Computed values

ordered AgCuSe0.5Te0.5 (P4mm) | WC | formation energy: -0.01 eV atom⁻¹
Hf3SnO8 (Cmmm) | r²SCAN | formation energy: -3.28 eV atom⁻¹
HfZr2AlN4 (Pmm2) | MS2 (remark: doubtful: it includes the strain energy of another functional's geometry) | formation energy: -1.62 eV atom⁻¹
FeCoPt (P3m1) | GGA-PBEsol | formation energy: 0.02 eV atom⁻¹
MnP-type PtSi | GGA-PBEsol (remark: doubtful: it includes the strain energy of another functional's geometry) | formation energy: -0.69 eV atom⁻¹ [expt.: formation enthalpy -120 kJ/mol (298.15 K)]
Pb5C3Ge2 (R3m) | PET-OMat-S (machine-learned potential) | formation energy: 1.05 eV atom⁻¹
alpha-AlAsO4 | GGA-PBE | formation energy: -1.91 eV atom⁻¹ [expt.: formation enthalpy -1431.1 kJ/mol (298.15 K)]
TaVN2 (P-6m2), P-6m2 configuration, 33% heteroatomic pairs | SCAN (remark: doubtful: it includes the strain energy of another functional's geometry) | formation energy: -1.04 eV atom⁻¹
Fe4Co3Pt (Cmmm) | r²SCAN (remark: doubtful: it includes the strain energy of another functional's geometry) | formation energy: -0.21 eV atom⁻¹
ordered ZnS0.25Se0.25Te0.5 (P3m1) | MACE-MPA-0 (machine-learned potential) | formation energy: -0.58 eV atom⁻¹
GaAlBAs3 (Cm) | LDA | formation energy: -0.04 eV atom⁻¹
ordered PbSnTe0.5S0.5Se (P4/mmm) | PET-OMat-S (machine-learned potential) | formation energy: -0.43 eV atom⁻¹
CsCuO (Cmcm) | LDA | formation energy: -1.17 eV atom⁻¹
SrAl2HfO6 (P4/mmm) | MACE-MPA-0 (machine-learned potential) | formation energy: -3.05 eV atom⁻¹
Ca2CuSbO4 (P4/mmm) | GGA-PBE | formation energy: -1.65 eV atom⁻¹
MgLaLuSe4 (I4mm) | GGA-PBEsol | formation energy: -1.40 eV atom⁻¹
ordered In0.5Al0.5As0.5P0.5 (Pmn21) | PET-OMat-S (machine-learned potential) | formation energy: -0.38 eV atom⁻¹
AgCuN (P-6m2) | rSCAN (remark: doubtful: it includes the strain energy of another functional's geometry) | formation energy: 0.56 eV atom⁻¹
Cd6SeSTe4 (P3) | r²SCAN | formation energy: -0.61 eV atom⁻¹
Ti4IrPd3 (P4/mmm) | GGA-PBE (remark: doubtful: it includes the strain energy of another functional's geometry) | formation energy: -0.55 eV atom⁻¹
Ti2TaMoSi4 (Pmm2) | PET-OMAD-S (machine-learned potential) | formation energy: -0.46 eV atom⁻¹
Hg3Sb2 (Pn-3m) | AM05 (remark: doubtful: it includes the strain energy of another functional's geometry) | formation energy: 0.20 eV atom⁻¹
half-Heusler TiNiSb | AM05 | formation energy: -0.45 eV atom⁻¹
Sr3FeIr2O9 (Cmcm) | PBE+U | formation energy: -2.15 eV atom⁻¹
VSn3S6Se2 (P2/m) | PBE+D3(BJ) | formation energy: -0.52 eV atom⁻¹
ordered Ta1.5Nb1.5Br8 (Cm) | PBE+D3(BJ) | formation energy: -1.12 eV atom⁻¹
Sc2O3 (R-3) | r²SCAN | formation energy: -3.78 eV atom⁻¹ [expt.: Sc2O3 (C-type (bcc), Ia-3): formation enthalpy -3.957 eV/atom (298.15 K)]
K4ZnCSe (R3m) | LDA (remark: doubtful: it includes the strain energy of another functional's geometry) | formation energy: 0.03 eV atom⁻¹
Ti2NbCN2 (P3m1) | SCAN (remark: doubtful: it includes the strain energy of another functional's geometry) | formation energy: -1.43 eV atom⁻¹
LiAlGe (F-43m) | MACE-MPA-0 (machine-learned potential) | formation energy: -0.26 eV atom⁻¹
KIF2 (R-3m) | PBE+D3(BJ) | formation energy: -1.92 eV atom⁻¹
InBNP (P3m1) | rSCAN | formation energy: -0.24 eV atom⁻¹